Computed values

Formula & Space group & Functional & Remark & Result & observed \\
\hline
trigonal BiPt$_2$Se$_3$ & #164 & r2SCAN+rVV10 & - & colour CIELAB (L*) 78; colour CIELAB (a*) -1; colour CIELAB (b*) 4; colour CIELAB (C*) 4 & - \\
tetragonal TiRuGa & #107 & r²SCAN & - & permittivity at 633 nm (ε1) 15; permittivity at 633 nm (ε2) 19 & - \\
tetragonal Hf$_2$Ta$_2$Ir & #139 & r²SCAN & - & field gradient Vzz (Hf) -2.32 ×10²¹ V/m²; field gradient's asymmetry (Hf) 0.00; quadrupole coupling size (Hf) 189 MHz; highest NQR line (Hf) 40.5 MHz; field gradient Vzz (Ta) 19.5 ×10²¹ V/m²; field gradient's asymmetry (Ta) 0.00 & - \\
B3N3H3F3 & R-3c & r2SCAN+rVV10 & - & mean Bader basin volume (B) 1.7 Å³; mean Bader basin volume (N) 17.6 Å³; mean Bader basin volume (H) 3.4 Å³; mean Bader basin volume (F) 16.7 Å³ & - \\
tetragonal Y$_2$Co$_3$IrP$_4$ & #115 & r²SCAN & metallic, and in good metals electrons carry most of the heat & bulk over shear modulus 1.80; longitudinal sound speed 6.16 km/s; transverse sound speed 3.48 km/s; mean sound speed 3.87 km/s; Debye temperature 476 K; minimum lattice thermal conductivity 1.2 W/(m K) & - \\
monoclinic Na$_3$NbF$_8$ & #15 & r²SCAN & - & r2SCAN gap without the coupling 4.71 eV & - \\
tetragonal ordered Hf$_{0.5}$Ti$_{0.5}$SiAs & #99 & r²SCAN & metallic, and in good metals electrons carry most of the heat & bulk over shear modulus 1.41; longitudinal sound speed 5.98 km/s; transverse sound speed 3.61 km/s; mean sound speed 3.99 km/s; Debye temperature 465 K; minimum lattice thermal conductivity 1.1 W/(m K) & - \\
tetragonal CaTaVIr$_2$ & #119 & r²SCAN & - & volume 19.4 Å³ per atom & - \\
monoclinic Ba$_8$RhPt$_2$Au & #10 & r²SCAN & - & elastic constant (C44) 10.5 GPa; elastic constant (C55) 14.4 GPa; elastic constant (C66) 9.9 GPa; elastic constant (C15) 0.5 GPa; elastic constant (C25) 0.6 GPa; elastic constant (C35) 0.6 GPa & - \\
orthorhombic ZnMnSiO$_4$ & #63 & r2SCAN+U & - & energy above hull 28 meV/atom; density 4.60 g/cm³ & - \\
orthorhombic Cs$_2$LiMnBr$_5$ & #36 & r2SCAN+U+rVV10 & - & nearest neighbours (Li–Br) 2.42 Å; nearest neighbours (Mn–Br) 2.58 Å; nearest neighbours (Cs–Br) 3.48 Å & - \\
monoclinic KSmP$_4$O$_{12}$ & #15 & r²SCAN & - & electron mass (along b) 0.50 m_e; electron mass (at 14° from a) 0.53 m_e; electron mass (at 14° from the normal to the ab plane) 0.56 m_e & - \\
NbFe2Ru & F-43m & r²SCAN & - & permittivity at 633 nm (ε1) 3.1; permittivity at 633 nm (ε2) 26 & - \\
monoclinic CsAuPSe$_2$S & #12 & r2SCAN+rVV10 & - & shear modulus 9.2 GPa; Young's modulus 23.6 GPa; Poisson ratio 0.28; density 5.27 g/cm³; hydrostatic bulk modulus 16.8 GPa; universal anisotropy index 4.8 & - \\
triclinic cupric tungstate & #2 & r²SCAN & - & theoretical least direct gap 1.72 eV; theoretical band gap with spin-orbit coupling 1.66 eV & CuWO4 (triclinic, wolframite-related, P-1): band gap = 2.3 eV (300 K, optical absorption) \\
cubic CsNa$_4$Hg$_3$F$_{12}$ & #204 & r²SCAN & - & site moments (Hg) 0.11 μB; site moments (F) 0.06 μB & - \\